GLLB-SC gives monoclinic Tl2HfBr6 [C2/m] a calculated band gap E_g of 5.00 eV.
PBEsol predicts that orthorhombic InAl3AsSb3 [Amm2] has a mean atomic volume of 28.9 A^3/atom.
PBEsol predicts that orthorhombic InAl5As6 [C222] has a mean atomic volume of 23.7 A^3/atom.
LDA gives orthorhombic Ba2ZnO3 [Immm] a mean atomic volume of 16.7 A^3/atom. Experiment gives Ba2ZnO3 (C2/c) a volume of 17.36 Å³/atom (diffraction).